Task: estimate the HSE06 hybrid DFT result for AcTiO3 [Pnma, no. 62].
Answer: calculated min. direct gap 0.92 eV

Task: estimate the HSE06 hybrid DFT result for CaHfNi2BiSb [P-4m2, no. 115].
Answer: calculated min. direct gap 0.95 eV

Q: What does HSE06 hybrid DFT give for Pb2Pt3O8 [R-3m, no. 166]?
A: The calculated min. direct gap is 2.28 eV.

Q: What does HSE06 hybrid DFT give for ScCuZnAsP [P3m1, no. 156]?
A: The calculated min. direct gap is 0.96 eV.

Q: What does HSE06 hybrid DFT give for BaWO3F2 [P21, no. 4]?
A: The calculated min. direct gap is 5.14 eV, the calculated E_g^SOC is 5.02 eV, the D_calc is 5.74 g/cm³ and the energy relative to competing phases is 19 meV atom⁻¹.

Q: What does r2SCANh give for B-Ta2O5?
A: The calculated min. direct gap is 4.73 eV, the calculated E_g^SOC is 4.51 eV, the D_calc is 8.81 g/cm³ and the energy relative to competing phases is -125 meV atom⁻¹.
When Ta2O5 (Amm2) is measured, the band gap is 4.0 eV (powder, diffuse reflectance). When Ta2O5 (phase not stated) is measured, the band gap is 3.9 eV and the density is 8.2 g/cm³ (printed as specific gravity).

Task: estimate the HSE06 hybrid DFT result for KYMg2S4 [R-3m, no. 166].
Answer: calculated min. direct gap 4.20 eV, D_calc 2.58 g/cm³ and energy relative to competing phases 44 meV atom⁻¹

Q: What does HSE06 hybrid DFT give for TlIn5P6 [P31m, no. 157]?
A: The calculated min. direct gap is 1.13 eV.